Simulation summary

At the DFT-HSE06 level, lanthanum copper oxyselenide (P4/nmm) shows a net magnetization of 0.0 Bohr magnetons per atom. According to revTPSS, PdAsSe (P213) has an average volume per atom of 19 A^3/atom. When it is measured, the volume is 18.87 Å³/atom (diffraction). According to DFT-r2SCAN, Ag<sub>2</sub>GeRaS<sub>4</sub> (I-42m) has an average volume per atom of 24 A^3/atom. At the DFT-r2SCAN level, titanyl sulfate (C2/c) shows a formation energy from the elements of -2.2 eV per atom. As measured, TiO(SO4) (phase not stated) has a formation enthalpy of -1637 kJ/mol (298 K). At the DFT-r2SCAN level, Sc3CoC4 (Immm) shows an average volume per atom of 11 A^3/atom. Experimentally, it has a volume of 11.11 Å³/atom (293 K, diffraction). According to DFT-HSE06, glaserite-type K<sub>3</sub>O<sub>8</sub>TmV<sub>2</sub> (remark: 4f levels left out) has a computed minimum vertical gap between the valence and conduction bands of 5.09 eV. At the DFT-r2SCAN level, a (201) slab of AuInZr<sub>6</sub> (Pm-3) shows a surface formation energy of 1.9 J/m². At the DFT-r2SCAN level, a (12-32) slab of GaO<sub>6</sub>Sc<sub>3</sub> (R-3) shows a surface formation energy of 1.6 J/m². At the r2SCAN+rVV10 level, a (10-12) slab of NiAs-type vanadium phosphide shows a WF of 4.5 eV. According to r2SCAN+rVV10, stannous sulfate (P-1) has a formation energy from the elements of -1.5 eV per atom. When SnSO4 (Pnma) is measured, the formation enthalpy is -1.53 eV/atom. According to DFT-r2SCAN, CdMg<sub>3</sub>Se<sub>4</sub> (Pmn2<sub>1</sub>) has a density of 3.87 g/cc, a decomposition energy ΔE<sub>d</sub> (compound minus competing phases) of 1 meV atom⁻¹ and a cohesive energy per atom of 3.33 eV per atom. According to DFT-r2SCAN, AuKO (I4/mmm) has a density of 6.44 g/cc, a decomposition energy ΔE<sub>d</sub> (compound minus competing phases) of -57 meV atom⁻¹ and a cohesive energy per atom of 3.33 eV per atom. According to DFT-r2SCAN, La3RuGe3 (C2/m) has a modulus of rigidity of 38 GPa and a modulus of elasticity in tension of 97 GPa. According to DFT-r2SCAN, Ge<sub>2</sub>O<sub>6</sub>Si (Ibam) has an average volume per atom of 15 A^3/atom. At the RPBE level, a (100) slab of Sb<sub>2</sub>SiTi<sub>5</sub> (I4/mcm) (remark: on (100), next to Ti) shows a RPBE activation energy for H<sub>2</sub>O* dissociation of 0.14 eV, a DFT-RPBE transition state energy for dissociative chemisorption of H<sub>2</sub>O of -0.568 eV and a dissociative chemisorption energy of H<sub>2</sub>O with fragments on neighbouring sites at the RPBE level of -3.05 eV. At the DFT-HSE06 level, CoLi<sub>8</sub>Mg<sub>7</sub>O<sub>16</sub>Rb<sub>8</sub> (Cm) shows a computed energy gap of 3.6 eV.